1. CoNiGeSi (P2_1/m, monoclinic): DFT (PBE) a-axis length 5.183 Å, unit cell dimension b 3.346 Å, c 5.925 Å, mass density 7.057 g/cm³, mean NN distance 2.308 Å, ∠(a, c) of the conventional cell 90.47 degrees
2. Zn2HfSnO6 (R3), -0.8% biaxial strain in the (10-10) plane: DFT (r2SCAN) computed band gap 3.2 eV
3. AsTaTe4 (Cmmm, orthorhombic), at 2 GPa: DFT (PBE) first-shell As bond distance (max.) 2.879 Å, volume change -3.763 %
4. wurtzite InP: DFT (LDA) average volume per atom 25 A^3/atom [measured: InP (F-43m): volume = 25.41 Å³/atom (diffraction)]